Calculated properties

crystal & symmetry & case & experiment & method & remark & result \\
\hline
cubic K2ZnZrO4 & No. 216 & at a pressure of 1.5 GPa & - & PBE & - & atomic volume 21.9 Å³ per atom \\
In2AlAs2Sb & P3m1 & at 2 GPa & - & PBE & without LO-TO splitting & ω_max(Γ) 344 cm⁻¹ \\
MnBiAlTe4 & - & sheet & - & PBE & - & mean nearest-neighbour distance 2.886 Å; separation of the outermost nuclei along the surface normal 10.57 Å; unit-cell edge length a 4.164 Å; mean bond length between the Al site and its 6 nearest neighbours 2.918 Å \\
wurtzite zinc selenide & - & - & ZnSe (zinc blende, F-43m): highest zone-centre phonon 205 cm⁻¹ (powder, 300 K, Raman scattering) & PBEsol & without LO-TO splitting & ω_max(Γ) 214 cm⁻¹ \\